* ZnTe in F-43m, +1.2% biaxial strain in the (001) plane: Stillinger-Weber (force field) (remark: without LO-TO splitting) highest-frequency Γ mode without LO–TO splitting 278 cm⁻¹; vs measured: unstrained ZnTe (zinc blende, F-43m): highest zone-centre phonon 177 cm⁻¹ (single crystal, 300 K, off-resonance Raman)
* CdCuAl4O8 in F-43m: SevenNet-l3i5 (machine-learned potential) (remark: without LO-TO splitting) highest-frequency Γ mode without LO–TO splitting 784 cm⁻¹
* cristobalite-type BAsO4 in I-4, +3% uniaxial strain along [110]: DFT-PBE (remark: without LO-TO splitting) highest-frequency Γ mode without LO–TO splitting 926 cm⁻¹
* ScNaInHg in P4/nmm: PET-OMat-S (machine-learned potential) (remark: without LO-TO splitting) highest-frequency Γ mode without LO–TO splitting 203 cm⁻¹
* fluorite CdF2 in Fm-3m: rev-vdW-DF2 (remark: without LO-TO splitting) highest-frequency Γ mode without LO–TO splitting 296 cm⁻¹; vs measured: highest zone-centre phonon 315 cm⁻¹ (300 K, Raman scattering)
* AuNi3 in R-3m, rhombohedral: SevenNet-l3i5 (machine-learned potential) (remark: without LO-TO splitting) highest-frequency Γ mode without LO–TO splitting 296 cm⁻¹
* Mg2SSe in P-4m2, tetragonal: DFT (LDA) (remark: without LO-TO splitting) highest-frequency Γ mode without LO–TO splitting 332 cm⁻¹
* InAlAs2 in P-3m1, on the lattice of GaAlAs2: DFT-PBEsol (remark: without LO-TO splitting) highest-frequency Γ mode without LO–TO splitting 320 cm⁻¹